Simulation summary

With GGA-PBEsol, we obtain for rhombohedral Ti<sub>2</sub>RuFeO<sub>6</sub> (space group #146) (P = 3 GPa) a lattice constant a of 4.757 Å, a lattice constant c of 14.48 Å, a density of 6.123 g/cm³, a mean distance to the nearest neighbour of 1.927 Å, a shortest distance from Ti to its first shell of neighbours of 1.921 Å and a longest distance from Ti to its first shell of neighbours of 2.050 Å. With WC, we obtain for cubic CoFe (space group #221) ([111] axis strained uniaxially by -2%) a density of states within about 0.2 eV of the Fermi level of 0.755 states/eV per atom, a spin polarisation near the Fermi level of -64.55 % and a largest spin moment on one atom of 2.691 μB. Experimentally, unstrained CoFe (ordered CsCl type, Pm-3m) has an ordered moment of 3.05 μB (for Fe, approximate). With HSE, we obtain for monoclinic ordered Sc<sub>0.5</sub>In<sub>0.25</sub>Al<sub>0.25</sub>N (space group #10) ((001) biaxial strain, ε = -1.5%) a calculated band gap of 2.5 eV. Calculations on hexagonal Fe<sub>2</sub>W (space group #194) with EAM (force field) yield a volume of 13 Å³ per atom. With GGA-PBEsol, we obtain for monoclinic PbZn<sub>2</sub>SeTe<sub>2</sub> (space group #8) a calculated smallest direct gap of 0.852 eV. Calculations on CsCl-type IrAl with GGA-PBE yield a Poisson's ratio (Hill average) of 0.326, a longitudinal speed of sound in a polycrystal of 5.163 km/s, a transverse speed of sound in a polycrystal of 2.626 km/s and an elastic Debye temperature of 366.0 K. Calculations on orthorhombic FePtPdNi (space group #47) (-3.6% biaxial strain parallel to (001), zero out-of-plane strain) with LDA (VWN) yield a net magnetic moment of 1.1 μB per atom. Calculations on monoclinic ordered In<sub>0.75</sub>Ga<sub>0.25</sub>Te<sub>0.5</sub>Se<sub>0.5</sub> (space group #5) with PET-MAD-S 1.6 (machine-learned potential) (remark: without LO-TO splitting) yield a highest zone-center phonon frequency of 237 cm⁻¹. Calculations on Y4MnFe3Si4 (space group P-4m2) with GGA-PBE yield a calculated band gap of 0.0 eV. With LDA, we obtain for rhombohedral NaH<sub>6</sub>SO<sub>6</sub>F (space group #146) a hole mass (harmonic mean over directions) of 5.133 m_e. Calculations on a two-dimensional (2D) nanosheet of GaSb with PET-OMat-S (machine-learned potential) (remark: without LO-TO splitting) yield a highest zone-center phonon frequency of 236 cm⁻¹. Calculations on rhombohedral Co<sub>2</sub>OS (space group #166) (FM) with LDA yield a density of states within about 0.4 eV of the Fermi level of 1.155 states/eV per atom, a spin polarisation near the Fermi level of -51.15 % and a largest spin moment on one atom of 1.076 μB. With GFN1-xTB (tight binding), we obtain for cubic ordered Ge<sub>0.125</sub>Si<sub>0.875</sub> (space group #215) a volume of 22 Å³ per atom. Calculations on tetragonal SnMgO<sub>2</sub> (space group #99) with PBE+D3(BJ) (remark: without LO-TO splitting) yield a highest zone-center phonon frequency of 592 cm⁻¹. With GGA-PBE, we obtain for LiCu3O2 (space group R-3m) (remark: without LO-TO splitting) a highest zone-center phonon frequency of 680 cm⁻¹. With LDA, we obtain for Ta3MoS5Se3 (space group Cm) (remark: doubtful) a density of states within about 0.4 eV of the Fermi level of 0.550 states/eV per atom. With HSE06@PBE, we obtain for cubic AlB<sub>3</sub>N<sub>4</sub> (space group #215) (+4.5% uniaxial deformation along [111], cell otherwise fixed) a calculated band gap of 4.9 eV. With GGA-PBEsol, we obtain for orthorhombic W<sub>3</sub>CrO<sub>12</sub> (space group #47) (at the lattice parameters of W<sub>3</sub>MoO<sub>12</sub>) (remark: doubtful) a density of states within about 0.4 eV of the Fermi level of 0.393 states/eV per atom. Calculations on phi-AgIn2 (space group I4/mcm) (+1.2% biaxial strain in the (100) plane) with GGA-PBEsol yield a volume of 22 Å³ per atom. Measurements on unstrained AgIn2 (I4/mcm) find a volume of 22.17 Å³/atom (diffraction). Calculations on Li4Ti2SnSiO10 (space group P-4m2) with WC yield a hole mass (harmonic mean over directions) of 1.589 m_e. Calculations on a two-dimensional (2D) nanosheet of CrSBr with GGA-PBE yield an electron affinity of 5.3 eV. Calculations on tetragonal ordered Ga<sub>0.8</sub>Al<sub>0.2</sub>P (space group #119) with GFN1-xTB (tight binding) yield a lowest optical phonon at the zone centre (negative if imaginary) of 69.69 cm⁻¹. Calculations on monoclinic In<sub>3</sub>Li<sub>5</sub>O<sub>4</sub> (space group #12) with MACE-MPA-0 (machine-learned potential) yield a formation energy of -1.3 eV per atom. Calculations on a two-dimensional (2D) nanosheet of Sn<sub>2</sub>GeS<sub>6</sub> with HSE yield an ionization potential of 7.3 eV. With GGA-PBE, we obtain for Fe6PbCSn3 (space group P63/mmc) a volume of 16 Å³ per atom. With GGA-PBE, we obtain for tetragonal Li<sub>2</sub>Cu<sub>2</sub>SnS<sub>4</sub> (space group #121) a density of 3.548 g/cm³, a mean distance to the nearest neighbour of 2.430 Å, a lattice constant a of 5.884 Å, a lattice constant c of 10.49 Å and a mean distance from the Sn site to its 4 nearest neighbours of 2.465 Å. Calculations on Cu3Au-type Pd<sub>3</sub>Sn with rev-vdW-DF2 yield a lowest optical phonon at the zone centre (negative if imaginary) of 107.4 cm⁻¹. Calculations on LiCl (space group P63mc) (at 4 GPa) with HSE06@PBE yield a calculated band gap of 7.6 eV. When LiCl (rock salt, Fm-3m) at ambient pressure is measured, the band gap is 9.4 eV (mostly low-temperature values). Calculations on trigonal ordered Mg<sub>0.25</sub>Cd<sub>0.25</sub>Zn<sub>0.5</sub>S (space group #156) ((0001) biaxial strain, ε = +1.5%) with WC yield a calculated smallest direct gap of 1.717 eV. With r²SCAN, we obtain for triclinic AsNbO<sub>4</sub> (space group #2) a volume of 14 Å³ per atom. Calculations on rhombohedral Mn<sub>3</sub>SnN (space group #166) ((0001) biaxial strain, ε = +0.8%) with GGA-PBE yield a net magnetic moment of 0.0 μB per atom. As measured, unstrained Mn3SnN (perovskite, Pm-3m) has a saturation moment per atom of 0.396 μB (ferromagnetic, per Mn atom). With GGA-PBE, we obtain for trigonal CrTaNb<sub>4</sub>N<sub>6</sub> (space group #156) a net magnetic moment of 0.1 μB per atom.